dolomite-type BaTi(BO3)2, (0001) surface
functional: DFT-r2SCAN
surface energy: 0.70 J/m²

BaGa4Se7 [Pc, #7]
functional: DFT-HSE06
volume: 27.2 Å³ per atom
experiment: volume 26.01 Å³/atom (93 K, diffraction)

Ba2Si5N8 [Pmn2_1, #31]
functional: DFT-r2SCAN
bulk modulus: 174 GPa

NaY(PO4)F [C2/m, #12]
functional: DFT-r2SCAN
density: 3.90 g/cm³
energy above competing phases: 2 meV/atom
cohesive energy: 5.81 eV/atom

Zn5Se4S [R3m]
functional: HSE06+D3
theoretical band gap: 2.55 eV
experiment: ZnS0.2Se0.8 (P63mc): band gap 2.84 eV (nanostructure, UV-vis absorption edge)

LuHf2N [Cmmm, #65]
functional: DFT-r2SCAN
bulk modulus: 119 GPa

Rb2CrF5 [Pnma]
functional: DFT-HSE06
theoretical band gap: 5.79 eV

monoclinic Sr2SiO4
functional: derived from diffusion Monte Carlo on cohesion (with LDA's fixed nodes) and from the RPA on formation and cohesion (on r2SCAN's orbitals)
shortfall of the RPA's cohesive energy: 0.23 eV per atom

Cr3Si-type Ti3Pt, no spin
functional: DFT-r2SCAN
bulk modulus: 169 GPa

MgCo3O6 [C2/m, #12]
functional: the RPA on formation and cohesion (on r2SCAN's orbitals)
remark: from ferromagnetic hcp Co
formation energy by the RPA: -1.49 eV per atom

UPt3 [P6_3/mmc, #194], (10-10) surface
functional: DFT-r2SCAN
work function: 4.86 eV

half-Heusler ScPdSb
functional: DFT-r2SCAN
density: 7.11 g/cm³
cohesive energy: 4.70 eV/atom

AlV2O4 [Fd-3m], (103) surface
functional: DFT-r2SCAN
surface energy: 1.94 J/m²

Sc2SeS [R3m, #160]
functional: DFT-r2SCAN
energy of formation: -1.98 eV per atom

YNiSn3 [Pbcm]
functional: DFT-r2SCAN
net moment: 0.00 μB per atom

MgNb2O6 [Pbcn, #60]
functional: DFT-HSE06
volume: 11.3 Å³ per atom
experiment: volume 11.31 Å³/atom (diffraction)

NaYS2 [R-3m]
functional: DFT-r2SCAN
shear modulus: 33 GPa
Young's modulus: 82 GPa

Bi2Fe4O9 [Pbam]
functional: r2SCAN+U
gain of the lowest order found, collinear or not, over the try's own: 5.5 meV per magnetic atom
gain of a non-collinear order with the crystal held: 6.5 meV per magnetic atom
gain of a non-collinear order over the lowest collinear one: 5.5 meV per magnetic atom
gain of a non-coplanar order over the lowest flat or collinear one: 0.0 meV per magnetic atom
magnetisation with spins free to turn: 0.00 T
net moment per magnetic atom with spins free to turn: 0.00 μB

stannite-type Ag2ZnSnS4
functional: AFQMC on cohesion (with the RPA's size correction)
cohesive energy by AFQMC: 3.32 eV per atom
share of the cohesive energy that comes from correlation: 46 %

Ba3NiO4 [R-3c]
functional: DFT-HSE06
theoretical band gap: 3.64 eV

ZrNb3C4 [R-3m, #166], (01-18) surface
functional: DFT-r2SCAN
work function: 3.48 eV

hexagonal ScRuSi, (20-21) surface
functional: DFT-r2SCAN
surface energy: 2.21 J/m²

C2F6 [C2/m, #12], (130) surface
functional: r2SCAN+D4
surface energy: 0.07 J/m²

CuNbF6 [P4_2/mcm, #132]
functional: r2SCAN+rVV10
volume: 12.1 Å³ per atom